First-principles data

crystal	symmetry	theory	remark	result	measured
Ag	Fm-3m	DFT (PBE)	-	elastic stiffness c44 41.55 GPa; Poisson's ratio (Hill) 0.363; longitudinal wave velocity of the polycrystalline aggregate 3.565 km s⁻¹; S-wave velocity of the polycrystalline material 1.655 km s⁻¹; Debye temperature from elastic wave velocities 212.4 K	C44 46.1 GPa (fcc, 298 K), Poisson's ratio 0.354 (treated as isotropic solid), longitudinal speed of sound 3.7 km/s (isotropic material), transverse speed of sound 1.61 km/s (polycrystal, 295 K), Debye temperature 220 K (approximate, rounded value)
Cu	Fm-3m	r2SCAN meta-GGA	-	elastic stiffness c44 92.08 GPa; Poisson's ratio (Hill) 0.343; longitudinal wave velocity of the polycrystalline aggregate 5.109 km s⁻¹; S-wave velocity of the polycrystalline material 2.497 km s⁻¹; Debye temperature from elastic wave velocities 370.4 K	C44 75.3 GPa, Poisson's ratio 0.35 (298 K), longitudinal speed of sound 4759 m/s (fcc, bulk waves), transverse speed of sound 2.27 km/s (298 K), Debye temperature 345 K (approximate)
HfZrN2F2	P-4m2	PET-MAD-S 1.6 (machine-learned potential)	-	elastic stiffness c44 36.80 GPa	-
PdBr2 (palladous bromide)	#166	DFT-LDA	doubtful: the cell is unstable against strain in DFT	elastic stiffness c44 10.53 GPa; Poisson's ratio (Hill) 0.388	-
VWCN	R3m	PET-OMAD-S (machine-learned potential)	-	elastic stiffness c44 162.5 GPa; Poisson's ratio (Hill) 0.296; longitudinal wave velocity of the polycrystalline aggregate 6.665 km s⁻¹; S-wave velocity of the polycrystalline material 3.586 km s⁻¹; Debye temperature from elastic wave velocities 562.4 K	-
Ga4PAsSb2	P3m1	PET-MAD-S 1.6 (machine-learned potential)	-	elastic stiffness c44 29.97 GPa; Poisson's ratio (Hill) 0.246; hardness (Vickers, empirical estimate) 5.377 GPa; longitudinal wave velocity of the polycrystalline aggregate 4.514 km s⁻¹; S-wave velocity of the polycrystalline material 2.620 km s⁻¹; Debye temperature from elastic wave velocities 295.5 K	-
ScAlO3	R32	SevenNet-0 (machine-learned potential)	-	elastic stiffness c44 94.94 GPa; Poisson's ratio (Hill) 0.288; longitudinal wave velocity of the polycrystalline aggregate 9.165 km s⁻¹; S-wave velocity of the polycrystalline material 5.004 km s⁻¹; Debye temperature from elastic wave velocities 763.6 K	ScAlO3 (perovskite, Pnma): longitudinal speed of sound 10.08 km/s (isotropic aggregate value), transverse speed of sound 5.72 km/s (isotropic aggregate)
hexagonal-diamond germanium	#194	MACE-MPA-0 (machine-learned potential)	-	elastic stiffness c44 41.48 GPa; Poisson's ratio (Hill) 0.246; hardness (Vickers, empirical estimate) 7.097 GPa; longitudinal wave velocity of the polycrystalline aggregate 5.221 km s⁻¹; S-wave velocity of the polycrystalline material 3.031 km s⁻¹; Debye temperature from elastic wave velocities 349.2 K	Ge (Fd-3m): Poisson's ratio 0.273 (300 K), longitudinal speed of sound 5.41 km/s, transverse speed of sound 3.26 km/s; Ge (diamond, Fd-3m): Knoop hardness 800 kgf/mm² (298 K), Debye temperature 374 K (300 K)
CaF2-type nickel disilicide	-	optB88-vdW	-	elastic stiffness c44 61.17 GPa; Poisson's ratio (Hill) 0.349; longitudinal wave velocity of the polycrystalline aggregate 6.410 km s⁻¹; S-wave velocity of the polycrystalline material 3.087 km s⁻¹; Debye temperature from elastic wave velocities 432.4 K	-
AlRuLa2O6	#123	MACE-MPA-0 (machine-learned potential)	-	elastic stiffness c44 42.72 GPa	-
TiSiC2	#156	PET-OMat-S (machine-learned potential)	-	elastic stiffness c44 47.14 GPa; Poisson's ratio (Hill) 0.305; longitudinal wave velocity of the polycrystalline aggregate 8.946 km s⁻¹; S-wave velocity of the polycrystalline material 4.742 km s⁻¹; Debye temperature from elastic wave velocities 691.9 K	-
In2Pd2AuNi	#156	SevenNet-0 (machine-learned potential)	-	elastic stiffness c44 6.94 GPa; Poisson's ratio (Hill) 0.455; longitudinal wave velocity of the polycrystalline aggregate 3.501 km s⁻¹; S-wave velocity of the polycrystalline material 1.002 km s⁻¹; Debye temperature from elastic wave velocities 132.9 K	-